{"compound": "InB4N3P2", "space_group": "#44", "method": "PBEsol", "atomic volume [Å3/atom]": 9.9}
{"compound": "Mn2CoGa", "space_group": "#216", "system": "+0.8% biaxial strain in the (111) plane", "method": "LAK", "net magnetic moment μ [μB per atom]": 2.00, "experimental value": "unstrained Mn2CoGa (F-43m): saturation moment per atom = 0.495 μB (polycrystal, 5 K, SQUID)"}